## cubic perovskite RbCoF3
r2SCAN0 results
volume: 13.8 Å³/atom

## γ′-Ni3Al (Pm-3m)
revPBE+D3 results
volume: 10.8 Å³/atom

## NdB6 (Pm-3m)
r2SCAN+rVV10 results
volume: 10.0 Å³/atom
experimental value: volume 10.05 Å³/atom (diffraction)

## TlAgSe2 (P-31m)
DFT-HSE06 results
volume: 28.2 Å³/atom
experimental value: volume 28.01 Å³/atom (diffraction)

## L21 Co2TiSn
DFT-PBEsol results
volume: 13.5 Å³/atom
experimental value: volume 13.91 Å³/atom (diffraction)

## carobbiite (KF)
B3LYP results
volume: 19.6 Å³/atom
experimental value: volume 19.11 Å³/atom (diffraction)

## MnBr2 (P-3m1)
DFT-PBE results
volume: 31.4 Å³/atom

## t-Na3SbS4
r2SCANh results
volume: 23.3 Å³/atom
experimental value: volume 23.39 Å³/atom (diffraction)

## half-Heusler LaPdBi
HSE06+D3 results
volume: 25.9 Å³/atom

## antifluorite Li2S (Fm-3m)
vdW-DF3-opt2 results
volume: 15.1 Å³/atom
experimental value: volume 15.62 Å³/atom (diffraction)

## K2NiF4-type Sr2TiO4
DFT-PBEsol results
volume: 13.4 Å³/atom
experimental value: volume 13.58 Å³/atom (diffraction)

## B2 HfCo (Pm-3m)
MACE-MPA-0 (a learned potential that was trained on PBE), at its own relaxed structure and not DFT's results
volume: 15.6 Å³/atom
experimental value: volume 15.84 Å³/atom (diffraction)

## cubic GaV4S8
DFT-PBE results
volume: 17.7 Å³/atom
experimental value: volume 17.34 Å³/atom (diffraction)

## Pd(IO3)2 (Pbca)
optB86b-vdW results
volume: 14.5 Å³/atom
experimental value: volume 14.76 Å³/atom (293 K, diffraction)

## UO2 (Fm-3m)
DFT-PBEsol results
volume: 12.8 Å³/atom
experimental value: volume 13.63 Å³/atom (diffraction)

## beta-pyrochlore RbOs2O6
optB88-vdW results
volume: 14.7 Å³/atom
experimental value: volume 14.37 Å³/atom (300 K, diffraction)

## rock-salt BaO (Fm-3m)
revPBE results
volume: 22.2 Å³/atom

## perovskite KCuF3 (I4/mcm)
SCAN results
volume: 13.1 Å³/atom
experimental value: volume 13.49 Å³/atom (diffraction)

## HgSO4 (Pmn21)
DFT-r2SCAN results
volume: 12.8 Å³/atom
experimental value: volume 12.65 Å³/atom (diffraction)

## Zn2Mo3O8 (P63mc)
SCAN results
volume: 10.9 Å³/atom
experimental value: volume 10.94 Å³/atom (diffraction)

## CuSO4 (Pnma)
B3LYP results
volume: 12.0 Å³/atom
experimental value: volume 11.36 Å³/atom (diffraction)

## Zn3As2 (P42/nmc)
BEEF-vdW results
volume: 21.9 Å³/atom
experimental value: volume 20.33 Å³/atom (diffraction)

## MnAl2O4 spinel (Fd-3m)
RPBE results
volume: 10.3 Å³/atom

## LiV3O8 (P21/m)
r2SCANh results
volume: 11.1 Å³/atom
experimental value: volume 11.48 Å³/atom (diffraction)

## AuCu3-type TmPt3
rev-vdW-DF2 results
volume: 16.8 Å³/atom
experimental value: volume 16.48 Å³/atom (diffraction)

## layered Cs3Sb2I9
DFT-PBE results
volume: 49.6 Å³/atom
experimental value: volume 45.73 Å³/atom (diffraction)

## Cs5P5Se12 (P-4)
B3LYP results
volume: 39.1 Å³/atom
experimental value: volume 33.46 Å³/atom (292 K, diffraction)

## dolerophanite (Cu2O(SO4))
HSE06+D3 results
volume: 11.7 Å³/atom
experimental value: volume 11.94 Å³/atom (diffraction)

## orthorhombic PtSi (Pnma)
revPBE results
volume: 15.6 Å³/atom
experimental value: volume 14.95 Å³/atom (diffraction)

## rhombohedral S (R-3)
B3LYP results
remark: it relaxed far from the starting structure
volume: 110.7 Å³/atom
experimental value: volume 23.56 Å³/atom (183 K, diffraction)

## RhGa3 (P42/mnm)
HSE06+D3 results
volume: 16.6 Å³/atom
experimental value: RhGa3 (Cmc21): volume 15.56 Å³/atom (diffraction)

## tarapacaite (K2CrO4)
optB88-vdW results
volume: 16.5 Å³/atom
experimental value: volume 16.84 Å³/atom (diffraction)